At the HISS level, ScPt2Cd in Fmmm shows a computed energy band gap of 0.00 eV.
At the DFT-PBEsol level, Ba3MgAg2 in P4/mmm (on the lattice of Ca3MgAg2) shows a computed energy band gap of 0.00 eV.
According to DFT (LDA), CsSnF2Br in Cm (uniaxial strain ε = +0.75% along [010]) has a computed energy band gap of 2.85 eV.
According to DD-r²SCANH, RaPbSe2 in R-3m has a computed energy band gap of 2.45 eV.
At the PBEsol+D3(BJ) level, HgGaI4 in P-1 shows a computed energy band gap of 1.94 eV.
According to HISS, Nb2Mn3Ge in R-3m has a computed energy band gap of 0.00 eV.
According to rev-vdW-DF2, SnTiGe2Te2 in P4mm (uniaxial ε_[001] = +2.4%, ε⊥ = 0) has a computed energy band gap of 0.00 eV.
At the DFT-r2SCAN level, Pb4ZnCuO6 in C2/m (remark: doubtful: the gap is so narrow that the bands may be crossed or inverted) shows a computed energy band gap of 0.04 eV.
At the LC-ωPBE level, 3C-carborundum shows a computed energy band gap of 7.13 eV. In experiments on it, the band gap is 2.3 eV (β, sphalerite, 298 K).
According to LDA+U, indium titanate in Cmcm has a computed energy band gap of 2.55 eV.
At the r²SCAN+rVV10 level, FeAuF6 in R-3 (in the unit cell of RuAuF6) shows a computed energy band gap of 1.19 eV.
At the HSEsol level, ZrPtGe in P-6m2 shows a computed energy band gap of 0.00 eV.
According to DFT-HSE06, Ta3Nb5Mo4 in I4/mmm has a computed energy band gap of 0.00 eV.
At the v2-sregTM level, Y2AlInCl8 in P-1 shows a computed energy band gap of 2.45 eV.
According to DFT-HSE06, Ru2AlP in P4/mmm has a computed energy band gap of 0.00 eV.
At the M06-SX level, monoclinic copper germanium sulphide (+1.5% (010) biaxial strain, out-of-plane dimension fixed) shows a computed energy band gap of 1.42 eV. Experimentally, unstrained Cu2GeS3 (Cc) has a band gap of 1.59 eV (exciton photoluminescence).
According to HSE06+D3, elemental chlorine in Cmce has a computed energy band gap of 4.36 eV.
At the HISS level, YZnP in P-6m2 (in the unit cell of YCuP) shows a computed energy band gap of 0.00 eV.
At the DFT-HSE06 level, ordered In0.5Ga0.5P0.75As0.25 in P3m1 shows a computed energy band gap of 1.20 eV.
According to DFT-r2SCAN, Nb3W2Mo4 in P-3m1 has a computed energy band gap of 0.00 eV.
At the HISS level, MgCdZnTe2Se in C2 shows a computed energy band gap of 2.47 eV.
At the HISS level, LaSeO3F in P21/m shows a computed energy band gap of 6.60 eV.
At the PBE0 level, Ba3Be3AsP2H3 in R3 shows a computed energy band gap of 2.79 eV.
At the MS-B86bl level, ordered Hf0.5Zr0.5Sb0.5P0.5 in R3m shows a computed energy band gap of 0.00 eV.